| compound | symmetry | functional | result | lab value |
|---|---|---|---|---|
| B2 HfCo | - | revPBE | lattice constant a 3.190 Å | a = 3.165 Å (primitive cubic, powder, mechanically alloyed) |
| Nb3Se5Cl7 | #11 | optB88-vdW | formation energy -1.2 eV/atom | - |
| Sb2O5 | #15 | revPBE | volume 12 Å³/atom | volume 11.37 Å³/atom (diffraction) |
| tetragonal PbWO4 | - | revPBE | electronic permittivity 4.55 | electronic permittivity 4.3 (single crystal, in the basal plane, 293 K, infrared reflectivity oscillator fit) |
| C15 NbCo2 | #227 | r²SCAN | cohesive energy 5.34 eV per atom | - |
| YAu3 | #59 | rev-vdW-DF2 | lattice constant a 5.013 Å; lattice constant b 6.155 Å; lattice constant c 5.119 Å | - |
| RuGa2 | #70 | BLYP | lattice constant a 4.895 Å; lattice constant b 8.538 Å; lattice constant c 8.813 Å | a = 8.19, c = 8.712 Å (orthorhombic TiSi2 type, ceramic, powder XRD, on the paper's own axes) |
| Ti4O7 | #2 | DFT-LDA | lattice constant a 5.507 Å; lattice constant b 6.773 Å; lattice constant c 7.045 Å; cell angle α 64.06 degrees; cell angle β 71.27 degrees; cell angle γ 75.43 degrees | a = 5.593 Å (X-ray diffraction, on the paper's own axes) |
| δ-YH2 | #225 | r²SCAN | lattice constant a 5.201 Å | a = 5.195 Å (cubic) |
| Mn15Si26 | I-42d | BLYP | spin moment of Mn 0.19 μB | - |
| KEuGeS4 | P21 | BEEF-vdW | net magnetic moment 0.9 μB/atom | - |
| B19 TiPt | #51 | PET-OMATPES (a learned potential that was trained on r2SCAN), at its own relaxed structure and not DFT's | formation energy -1.0 eV/atom | - |